HgSe (mercury selenide) (Cmcm, #63) / r2SCAN+D4 / atomic volume: 29.7 A^3/atom; vs experimental value: HgSe (F-43m): volume = 27.98 Å³/atom (diffraction)